| Crystal | Symmetry | Theory | r2SCAN band gap with spin-orbit coupling [eV] | expt. |
|---|---|---|---|---|
| monoclinic K3AuSe13 | P2/c | r²SCAN + SOC | 0.89 | - |
| beta-Li3N | - | r²SCAN + SOC | 1.79 | Li3N (P6/mmm): band gap = 2.2 eV (300 K) |
| Pb2YSbO6 | C2/m | r²SCAN + SOC | 2.42 | - |
| rhombohedral CsAuAl2Br8 | R-3 | r²SCAN + SOC | 2.30 | - |
| monoclinic CsAgCl4 | C2/c | r²SCAN + SOC | 1.22 | - |
| NH4AlF4 | P42/mbc | r²SCAN + SOC | 7.97 | - |
| cubic Ca2AuSb | Fm-3m | r²SCAN + SOC | 0.11 | - |
| monoclinic C6H4O2NI | P2_1 | r²SCAN + SOC | 2.20 | - |
| trigonal ordered Mg0.5Hg0.5Te | P3m1 | r²SCAN + SOC | 0.43 | - |
| K3Os(SO2)(CN)4·H2O | P-1 | r²SCAN + SOC | 2.57 | - |
| Cu3VO4 | I-42m | r²SCAN + SOC | 0.42 | optical gap = 1.17 eV (roughly, at an unstated temperature, by diffuse reflectance, on a powder) |
| orthorhombic ordered TlBr0.8Cl0.2 | Immm | r²SCAN + SOC | 2.15 | - |
| SnSiS3 | P21/c | r²SCAN + SOC | 2.05 | - |
| monoclinic Zn2Sn3O8 | C2/m | r²SCAN + SOC | 1.98 | - |
| triclinic Ba3WO6 | P1 | r²SCAN + SOC | 3.32 | - |
| monoclinic BaZn2(PO4)2 | P2_1/c | r²SCAN + SOC | 4.81 | - |
| SrSO4 | Pnma | r²SCAN + SOC | 6.59 | - |
| Ba4Sb2O9 | P63/mmc | r²SCAN + SOC | 3.74 | - |
| tetragonal ordered ZnTe0.5Se0.5 | P-4m2 | r²SCAN + SOC | 1.29 | ZnTe0.5Se0.5 (alloy, F-43m): band gap = 2.3 eV |
| monoclinic C12H8O2N4 | C2/m | r²SCAN + SOC | 1.30 | - |
| monoclinic C2Br2F4 | P2_1/c | r²SCAN + SOC | 4.56 | - |
| Rb3BP2 | C2/c | r²SCAN + SOC | 2.11 | - |
| cubic Ba2Ge | Fm-3m | r²SCAN + SOC | 0.14 | - |
| orthorhombic HgCd2S3 | Cmc2_1 | r²SCAN + SOC | 1.03 | - |